{"formula": "C2Si", "sg": "P3m1", "case": "under biaxial strain of -3.6% in the (0001) plane", "xc": "Tersoff (force field)", "cell volume per atom [Å^3/atom]": 8.9}
{"formula": "silver fluoborate (AgBF4)", "sg": "Cmcm", "xc": "GGA-PBE", "cell volume per atom [Å^3/atom]": 14.6, "measured": "AgBF4 (Pnma): volume 12.09 Å³/atom (diffraction)"}